Computed values

1. Ni2In3 (space group P-3m1), at 3 gigapascals: PET-OMat-S (machine-learned potential) mean atomic volume 17.6 Å³ per atom; vs lab value: Ni2In3 (P-3m1) at ambient pressure: volume = 17.65 Å³/atom (diffraction)
2. BVC2 (space group P3m1): GGA-PBE mean atomic volume 9.0 Å³ per atom
3. ZrGeSi2O8 (space group Imm2): GGA-PBEsol mean atomic volume 9.5 Å³ per atom
4. Fe2Pt3Ni3 (space group P-4m2): GGA-PBE mean atomic volume 13.2 Å³ per atom
5. Zn4WO7 (space group F-43m), -1% isotropic strain within the (111) plane: SevenNet-l3i5 (machine-learned potential) mean atomic volume 13.5 Å³ per atom
6. Cu2TlSe2 (space group I4/mmm): SevenNet-l3i5 (machine-learned potential) mean atomic volume 21.6 Å³ per atom
7. Nb7Ni6 mu phase, +3% isotropic strain within the (0001) plane: GGA-PBE mean atomic volume 15.1 Å³ per atom
8. TaMoS4 (space group P-3m1): r2SCAN+D3(BJ) mean atomic volume 18.7 Å³ per atom
9. GeBiSbSe4 (space group I-4m2): DFT-LDA mean atomic volume 25.9 Å³ per atom
10. η-AuSn4 (space group Ccce): GGA-PBE mean atomic volume 26.4 Å³ per atom; vs lab value: AuSn4 (Aea2): volume = 24.84 Å³/atom (diffraction)
11. nitratine (NaNO3) (space group R-3c): GGA-PBE mean atomic volume 13.1 Å³ per atom; vs lab value: volume = 12.48 Å³/atom (293 K, diffraction)
12. Pd4GeSi3 (space group Pm): MACE-MPA-0 (machine-learned potential) mean atomic volume 15.1 Å³ per atom
13. B3NSb2 (space group P3m1): PET-OMAD-S (machine-learned potential) mean atomic volume 14.1 Å³ per atom
14. W3NbS7Se (space group P3m1), +1% isotropic strain within the (0001) plane: r2SCAN+D3(BJ) mean atomic volume 18.9 Å³ per atom
15. ordered Ge0.125Si0.875 (space group R3m), -3% isotropic strain within the (0001) plane: Tersoff (force field) mean atomic volume 19.5 Å³ per atom
16. CaCdCo2Al8 (space group Cmmm): MACE-MPA-0 (machine-learned potential) mean atomic volume 18.2 Å³ per atom
17. B2NSb (space group P-6m2): rev-vdW-DF2 mean atomic volume 15.7 Å³ per atom
18. TaO2 (space group Pa-3): r²SCAN mean atomic volume 10.7 Å³ per atom; vs lab value: TaO2 (I41/a): volume = 11.31 Å³/atom (diffraction)
19. Sn5Ge3O8 (space group Cm), at 1 GPa: rev-vdW-DF2 mean atomic volume 16.2 Å³ per atom
20. Ga2AlSb3 (space group P3m1): PBE+D3(BJ) mean atomic volume 28.9 Å³ per atom
21. hcp Cu, -2% isotropic strain within the (0001) plane: GGA-PBE mean atomic volume 11.5 Å³ per atom; vs lab value: unstrained Cu (Fm-3m): volume = 11.60 Å³/atom (diffraction)
22. ordered Hg0.5Zn0.5S (space group P3m1), at 2 gigapascals: PET-OMat-S (machine-learned potential) mean atomic volume 22.7 Å³ per atom
23. ordered CaZr0.5Hf0.5O3 (space group I4/m): r²SCAN mean atomic volume 13.1 Å³ per atom
24. IrNiSi (space group F-43m): PET-OMat-S (machine-learned potential) mean atomic volume 14.3 Å³ per atom